Simulation summary

At the GGA-PBE level, Al2B3N4P (space group Imm2) shows a transverse speed of sound in a polycrystal of 7.298 km/s and an elastic Debye temperature of 1157 K.
According to GGA-PBEsol, ThPb (space group R$\bar{3}$m) has a transverse speed of sound in a polycrystal of 1.623 km/s and an elastic Debye temperature of 175.4 K.
According to r²SCAN, Ag$_{2}$Te (space group Cmce) has a transverse speed of sound in a polycrystal of 1.241 km/s and an elastic Debye temperature of 145.4 K. Experimentally, Ag2Te (α, monoclinic, P21/c) has a Debye temperature of 150 K (80 K).
According to WC, In3Pb (space group Cmmm) has a transverse speed of sound in a polycrystal of 0.684 km/s and an elastic Debye temperature of 77.11 K.
At the GGA-PBEsol level, ordered Ga$_{0.2}$Al$_{0.8}$P (space group R3m) shows a transverse speed of sound in a polycrystal of 4.166 km/s and an elastic Debye temperature of 505.2 K.
At the GGA-PBE level, Al$_{3}$PAs$_{2}$ (space group I$\bar{4}$m2) shows a transverse speed of sound in a polycrystal of 3.626 km/s and an elastic Debye temperature of 424.1 K.
At the GGA-PBEsol level, infinite-layer CaFeO$_{2}$ (space group P4/mmm) (cell parameters taken from CaCuO$_{2}$) shows a transverse speed of sound in a polycrystal of 4.164 km/s and an elastic Debye temperature of 607.5 K.
At the GFN1-xTB (tight binding) level, wurtzite GaP shows a transverse speed of sound in a polycrystal of 3.260 km/s and an elastic Debye temperature of 381.9 K. In experiments on GaP (F-43m), the transverse speed of sound is 3.75 km/s. In experiments on GaP (cubic, F-43m), the Debye temperature is 445 K (300 K).
At the GFN1-xTB (tight binding) level, cubic GaN shows a transverse speed of sound in a polycrystal of 3.176 km/s and an elastic Debye temperature of 448.2 K. As measured, GaN (P63mc) has a transverse speed of sound of 4.44 km/s (from the single-crystal elastic constants) and a Debye temperature of 600 K (298 K).
At the GGA-PBEsol level, MoAg (space group Cmmm) shows a transverse speed of sound in a polycrystal of 2.282 km/s and an elastic Debye temperature of 305.5 K.
According to GGA-PBEsol, ordered Al$_{0.25}$Ga$_{0.75}$Sb$_{0.25}$P$_{0.75}$ (space group R3m) has a transverse speed of sound in a polycrystal of 3.215 km/s and an elastic Debye temperature of 378.6 K.
At the GGA-PBEsol level, GaAl$_{2}$B$_{2}$As$_{5}$ (space group Imm2) shows a transverse speed of sound in a polycrystal of 3.472 km/s and an elastic Debye temperature of 431.6 K.